Calculated properties

With GGA-PBE, we obtain for cesium hexachloroselenate [#225] a volume per atom of 33.7 Å^3/atom. When it is measured, the volume is 30.00 Å³/atom (diffraction).